{"formula": "alpha-Fe", "experiment": "shear modulus = 82 GPa (α, 293 K), Young's modulus = 211.4 GPa (bcc), C11 = 230 GPa (α, single crystal, 298 K), C12 = 140 GPa (α, 298 K), C44 = 116 GPa (α, 298 K), Poisson's ratio = 0.29 (α, 298 K)", "xc": "CHGNet 0.3.0 (machine-learned potential)", "modulus of rigidity (Hill average) [GPa]": 25.62, "E_VRH [GPa]": 71.30, "c11 [GPa]": 111.3, "c12 [GPa]": 108.3, "c44 [GPa]": 78.40, "Poisson's ratio (Voigt–Reuss–Hill average)": 0.391}
{"formula": "LaSi", "sg": "Cmcm", "experiment": "LaSi (Pnma): band gap = 0 eV (a metal, no gap)", "xc": "r2SCAN meta-GGA", "calculated energy gap [eV]": 0.00}